First-principles data

ε-InSe was studied in GW (G0W0@PBE), where its calculated minimum direct energy gap equals 0.864 eV. As measured, InSe (P-6m2) has a band gap of 1.31 eV (4 K, near-band-edge photoluminescence peak).
zinc-blende MgO was studied in GW (G0W0@PBE), where its calculated minimum direct energy gap equals 5.976 eV. Experiment gives MgO (rock-salt, Fm-3m) a band gap of 8.0 eV (approximate value).
La2PbGeO6 in P4/mmm, no. 123 was studied in MACE-MPA-0 (machine-learned potential) (remark: without LO-TO splitting), where its top zone-centre optical mode equals 624 cm-1.
Within PBE+D3(BJ), ScNbS4 in P2/m (+0.75% biaxial strain in the (100) plane) is found to have a density of states within about 0.2 eV of the Fermi energy of 0.127 states/eV per atom, a strain energy per atom of 0.860 meV atom⁻¹ and a direction-averaged in-plane stress σip (positive for tension) of 1.125 GPa.
Fe4Co3Ni in I4/mmm, no. 139 ((100)-plane biaxial strain: +2.4%) was studied in DFT (PBE), where its density of states within about 0.2 eV of the Fermi energy equals 1.046 states/eV per atom, its spin polarization near the Fermi level equals -69.97 %, its largest local spin magnetic moment μ_spin equals 2.829 Bohr magnetons, its strain energy per atom equals 13.05 meV atom⁻¹ and its direction-averaged in-plane stress σip (positive for tension) equals 7.221 GPa.
Within r2SCAN meta-GGA, ordered Ge0.875Si0.125 in Amm2, no. 38 is found to have a calculated VBM–CBM gap of 0.46 eV.
CaPbPBr in Pmm2, no. 25 was studied in DFT (PBEsol), where its lowest Γ-point phonon frequency excluding acoustic modes (imaginary reported as negative) equals -27.70 cm-1.
Within r2SCAN meta-GGA, InGaAl2N4 in P3m1 is found to have a hole effective mass (harmonic mean over directions) of 0.691 m₀.
Pd4InGe in P-6m2, no. 187 was studied in PET-MAD-S 1.6 (machine-learned potential) (remark: without LO-TO splitting), where its top zone-centre optical mode equals 231 cm-1.
Within PET-OMat-S (machine-learned potential), HfVN2 in P-3m1 is found to have a lowest Γ-point phonon frequency excluding acoustic modes (imaginary reported as negative) of 148.5 cm-1.
Within DFT (PBEsol), willemite-II Si3N4 (under 4 GPa pressure) is found to have a lowest Γ-point phonon frequency excluding acoustic modes (imaginary reported as negative) of 271.4 cm-1 and a mean electronic dielectric constant ε∞ of 4.710. Measurements on Si3N4 (phase not stated) at ambient pressure find an electronic permittivity of 4.
Within r2SCAN meta-GGA, W2Mo2SeTe7 in Pm, no. 6 ((001)-plane biaxial strain: -2%) is found to have a density of states within about 0.4 eV of the Fermi energy of 0.250 states/eV per atom.
Ti5NbC3N3 in Cm, no. 8 (uniaxial [100] strain of -2.4%) was studied in r2SCAN meta-GGA, where its density of states within about 0.4 eV of the Fermi energy equals 0.322 states/eV per atom, its strain energy per atom equals 8.905 meV atom⁻¹ and its axial stress under uniaxial loading (tensile positive) equals -11.48 GPa.
Within DFT (PBE), ordered Sr0.75Ca0.25Se in Cmmm, no. 65 ((001)-plane biaxial strain: -1.6%) is found to have a lowest Γ-point phonon frequency excluding acoustic modes (imaginary reported as negative) of 65.76 cm-1.
TiCrC2 in R-3m, no. 166 was studied in DFT (PBE), where its lowest Γ-point phonon frequency excluding acoustic modes (imaginary reported as negative) equals 162.5 cm-1.
Within DFT (PBEsol), B2 CoAl in Pm-3m is found to have a density of states within about 0.2 eV of the Fermi energy of 0.440 states/eV per atom and a mean Fermi velocity ⟨vF⟩ of 3.118 10⁵ m/s.
KSc3VP4 in P-43m (-2.4% biaxial strain in the (001) plane) was studied in DFT-LDA, where its density of states within about 0.2 eV of the Fermi energy equals 1.088 states/eV per atom, its strain energy per atom equals 5.487 meV atom⁻¹ and its direction-averaged in-plane stress σip (positive for tension) equals -1.465 GPa.
Within PBE+U, Ag4CrSnO6 in P6322, no. 182 is found to have a magnetic moment of 0.17 μB/atom.
Within MACE-MPA-0 (machine-learned potential), VNbS4 in Cmmm (+3% biaxial strain in the (001) plane, other dimensions held) is found to have a strain energy per atom of 18.38 meV atom⁻¹ and a direction-averaged in-plane stress σip (positive for tension) of 4.786 GPa.
Y6ScGaN8 in C2/m (+1.5% uniaxial strain along [010]) was studied in DFT (PBEsol), where its longest N–neighbour distance in the first coordination sphere equals 2.427 Å and its average strain perpendicular to the loading direction equals -0.402 %.
Within DFT-LDA, TiTaN2O in Fmmm, no. 69 is found to have a density of states within about 0.2 eV of the Fermi energy of 0.588 states/eV per atom and a largest local spin magnetic moment μ_spin of 0.000 Bohr magnetons.
Within DFT (PBE), HfZrO4 in P21/m (+2% biaxial strain in the (001) plane) is found to have a calculated VBM–CBM gap of 4.24 eV.
Within DFT (PBEsol), Cd3SeTe2 in Imm2 (at 8 GPa) is found to have a longest Se–neighbour distance in the first coordination sphere of 2.540 Å and a relative volume change of -12.16 %.
Within PBEsol+SOC, Sn3Pb3Si2 in P3m1, no. 156 is found to have a calculated VBM–CBM gap of 0.00 eV.